- ZrSnW2S6 (space group P63/m): r²SCAN volume per atom 21 A^3/atom
- KLi5Nb6O12 (space group P-6m2): r²SCAN volume per atom 10 A^3/atom
- t-lanthanum vanadate: r²SCAN volume per atom 15 A^3/atom; vs experimental value: LaVO4 (P21/c): volume 13.91 Å³/atom (diffraction)
- SrRh2Ge2 (space group I4/mmm): PBE volume per atom 19 A^3/atom
- copper thiophosphate (space group I-42m): r2SCAN+rVV10 volume per atom 17 A^3/atom; vs experimental value: Cu3PS4 (Pmn21): volume 17.52 Å³/atom (diffraction)
- Ba2Lu4Rh11 (space group P-3m1): PBE volume per atom 20 A^3/atom
- LuHfH4 (space group P4/mmm): r2SCAN+rVV10 volume per atom 9 A^3/atom
- Ag3Te2 (space group P4/nmm): r²SCAN volume per atom 26 A^3/atom
- CaSiSe3 (space group C2/c): r2SCAN+rVV10 volume per atom 26 A^3/atom
- dinickel boride (space group I4/mcm): r²SCAN volume per atom 9 A^3/atom; vs experimental value: volume 8.82 Å³/atom (diffraction)
- CuBe2O2F (space group Cmc21): r²SCAN volume per atom 8 A^3/atom
- nickel monophosphide (space group Cmc21): r²SCAN volume per atom 12 A^3/atom; vs experimental value: NiP (Pbca): volume 12.72 Å³/atom (diffraction)
- rocksalt cesium fluoride: r2SCAN+rVV10 volume per atom 26 A^3/atom; vs experimental value: volume 27.11 Å³/atom (diffraction)
- LaRu3Si2 (space group P6/mmm): r²SCAN volume per atom 17 A^3/atom; vs experimental value: LaRu3Si2 (P63/m): volume 16.55 Å³/atom (diffraction)
- TlVO2(SeO3) (space group Pna21): r²SCAN volume per atom 15 A^3/atom
- AcUO4 (space group C2/m): r²SCAN volume per atom 15 A^3/atom